Computed values

Formula, Symmetry, Functional, Computed electronic band gap [eV], experimental value
CsIO3, "R3m, No. 160", G0W0 with spin-orbit coupling, 5.32, band gap = 4.2 eV (powder)
HgCs2Te2, "I4/mmm, No. 139", HSE, 2.42, -
Nb3Na4SbO12, "R-3, No. 148", r²SCAN, 3.03, -
SnCaF6, "R-3, No. 148", HSE, 8.15, -